Calculated properties

* YbB6 [Pm-3m], (110) surface, 5.8 Å film: r²SCAN (remark: 4f levels left out) calculated VBM–CBM gap 0.00 eV; vs observed: bulk YbB6 (cubic hexaboride (CsCl-type arrangement), Pm-3m): band gap = 0.32 eV (single crystal, 30 K, ARPES with K-dosing and non-parabolic dispersion fits)
* TaRuCoGa [F-43m], neutral Ga-on-Ru antisite, 32-atom cell, from the pure elements: MACE-MPA-0 (machine-learned potential) defect formation enthalpy ΔH_f 1.66 eV
* Hf2SiAsTe2, nanosheet: TM (remark: doubtful) near-Fermi-level density of states (DOS, window half-width ≈ 0.4 eV) 0.253 states/eV per atom
* SnGeTe2 [Pm, #6], neutral Ge antisite on the Sn site (Ge_Sn) (site 2 of 2), 32-atom supercell, referenced to the pure elements: r²SCAN defect formation enthalpy ΔH_f 0.47 eV
* V2GaC [P63/mmc], (10-10) surface, 12.6 Å film: HSE06 (remark: doubtful: it includes the strain energy of another functional's geometry) surface energy per unit area 3.20 J/m2
* ZrMnZn4 [F-43m, #216]: LDA elastic constant C44 79.65 GPa, maximum local spin moment 1.695 Bohr magnetons, magnetocrystalline anisotropy energy E_MCA (positive favors an easy axis) 0.000 meV atom⁻¹, MAE density (easy axis if positive) 0.000 MJ/m³, orbital contribution to the magnetic moment of the most magnetic element 0.025 Bohr magnetons, Hill-averaged Poisson ratio 0.267
* Nb2Cu (1 0 1) [I4/mcm, #140], 13.3 Å thick film: PBEsol calculated VBM–CBM gap 0.00 eV
* MoCoGa [I4mm, #107]: PET-OMat-S (machine-learned potential) elastic constant C44 124.5 GPa, Hill-averaged Poisson ratio 0.302, isotropic aggregate V_P 5.648 km s⁻¹, v_t (polycrystal) 3.006 km s⁻¹, Debye temperature (elastic) 421.5 K
* Sr3CaO4 [Pm-3m, #221], neutral O vacancy defect (Vac_O) (next to 2 Ca and 4 Sr), cell size N_atoms = 32: HSE06 calculated largest energy gap near the Fermi level 3.184 eV, calculated E_gap (HOMO-LUMO) 1.157 eV
* W2ReMo2S6Se4 [Cm, #8]: LDA near-Fermi-level density of states (DOS, window half-width ≈ 0.4 eV) 0.363 states/eV per atom
* CsCaHF2 [P4/mmm, #123], Na incorporated on the Ca sublattice (Na_Ca), 1 in every 6 substituted: r2SCAN+rVV10 energy of substitution 4.56 eV
* Hf2Ge [I4/mcm, #140], Ga incorporated on the Ge sublattice (Ga_Ge), 1 in every 8 substituted: r²SCAN a-axis lattice constant 6.617 Å, c-axis lattice parameter 5.273 Å, mean distance between the dopant and its 10 nearest neighbours 2.787 Å, change in cell volume per atom 0.265 %
* Mn (1 1 0) [Pm-3n, #223], 8.5 Å thick film: SOGGA (remark: doubtful) work function 4.20 eV; vs observed: Mn (bcc): work function = 4.1 eV
* IrCo2Pt (11-20) [R-3m, #166], 6.6 Å thick film: r²SCAN work function 4.67 eV
* TaCoNiAl [F-43m], (110) surface, 6.3 Å film: LDA calculated VBM–CBM gap 0.00 eV
* Pb2SSe [Pmn21, #31]: r²SCAN mean atomic volume 28.2 Å³ per atom